Computed values

1. tetragonal SiS2, (100)-plane biaxial strain: -1.6%: PBEsol volume 21.1 Å³ per atom [experiment: unstrained SiS2 (I-42d): volume = 21.34 Å³/atom (diffraction)]
2. MgTiCuZn (F-43m): WC volume 14.8 Å³ per atom